rev-vdW-DF2 predicts that HfO2 [Pca21] has a computed band gap of 4.4 eV. In the lab, HfO2 (monoclinic, P21/c) shows a band gap of 6.0 eV (approximate). PET-MAD-S 1.6 (machine-learned potential) predicts that TiNb2N3 [I4/mmm] has a formation energy of -1.4 eV/atom. DFT-LDA predicts that CuEuP [P6₃/mmc] (fixed BaCuP cell) has a mean distance to the nearest neighbour of 2.670 Å and a mean distance from the Eu site to its 12 nearest neighbours of 3.288 Å. DFT (PBE) predicts that As₂CuGaLi₂ [R3m] (P = 10 GPa) has a density of states within about 0.2 eV of the Fermi level of 0.076 states/eV per atom. LAK gives cubic FeLaO₃ (P = 4 GPa) (remark: doubtful) a largest spin moment on one atom of 4.068 μB. In experiments on FeLaO3 (Pnma) at ambient pressure, the ordered moment is 4.4 μB (for Fe, 110 K, neutron powder diffraction). PBE0@PBE predicts that GaAl2P3 [I-4m2] (+1% biaxial strain in the (100) plane) has a computed band gap of 2.8 eV. PBE+D3(BJ) predicts that MoReSe4 [P-6m2] (at 2 GPa) has a volume of 19 Å³/atom. rigid-ion Morse (force field) gives MgO₂Zn [P3m1] (-1.6% strain applied along the [0001] axis) an energy relative to the unstrained cell of 0.580 meV/atom and a uniaxial stress, positive in tension of -0.915 GPa. SevenNet-0 (machine-learned potential) predicts that CsCl-type GaIr has a volume of 14 Å³/atom. In the lab, it shows a volume of 13.55 Å³/atom (diffraction). DFT (PBEsol) predicts that B₂FeNi [Pmc2₁] (+0.8% strain applied along the [010] axis) has a computed band gap of 0.0 eV. DFT-LDA predicts that trigonal O₂SY₂ (+2% biaxial strain parallel to (112̄0), zero out-of-plane strain) has a mean electron effective mass of 0.67 m_e. r²SCAN+rVV10 gives a sheet of MnSb2F12 (-0.75% uniaxial strain in its plane, at right angles to a shortest lattice vector) a net magnetic moment of 0.3 μB/atom. r2SCAN meta-GGA gives GaInN₂ [P3m1] (+1.5% strain applied along the [11̄00] axis) a hole mass (harmonic mean over directions) of 0.237 m_e, an energy relative to the unstrained cell of 1.845 meV/atom and a uniaxial stress, positive in tension of 3.045 GPa. DFT (PBEsol) gives GeMoSi [I4mm] (+3% biaxial strain parallel to (001), zero out-of-plane strain) a mean distance to the nearest neighbour of 2.629 Å, a shortest distance from Si to its first shell of neighbours of 2.610 Å and a longest distance from Si to its first shell of neighbours of 2.746 Å. DFT (PBEsol) predicts that Hg₅S₃Se₂ [R3m] has a volume of 27 Å³/atom. AM05 predicts that B2 MnV (strained +3.6% in shear between [001] and [110]) has a mean Fermi velocity of 4.946 10⁵ m/s. MS2 gives GaN₃ScY [Imm2] a mean electron effective mass of 0.36 m_e. PET-MAD-S 1.6 (machine-learned potential) predicts that BeCd₂ [Amm2] has a formation energy of 0.3 eV/atom. MACE-MPA-0+D3(BJ) (machine-learned potential) predicts that Al₂LaLuO₆ [R32] has a formation energy of -3.6 eV/atom. MACE-MPA-0+D3(BJ) (machine-learned potential) predicts that InNaO₂ [R3̄m] (fixed AgInO₂ cell) has an elastic constant C11 of 156.1 GPa, an elastic constant C12 of 60.74 GPa, an elastic constant C13 of 46.57 GPa, an elastic constant C33 of 247.0 GPa and an elastic constant C44 of -33.70 GPa. DFT-LDA predicts that a two-dimensional structure of Sb₂SeTe₂ (strained -3% along both in-plane axes) (remark: doubtful) has an ionization energy of 5.3 eV. DFT (PBEsol) predicts that C₄Nb₂TaW [Pmm2] has a density of states within about 0.2 eV of the Fermi level of 0.634 states/eV per atom. PW91 predicts that IrNi₇Si₈ [Cm] (P = 6 GPa) has a density of states within about 0.4 eV of the Fermi level of 0.275 states/eV per atom. DFT-LDA predicts that Co₃Ni₂Si₁₀ [R3̄m] ((112̄0)-plane biaxial strain: -4.5%) has a density of states within about 0.4 eV of the Fermi level of 0.211 states/eV per atom and a mean in-plane stress, positive in tension of -20.41 GPa.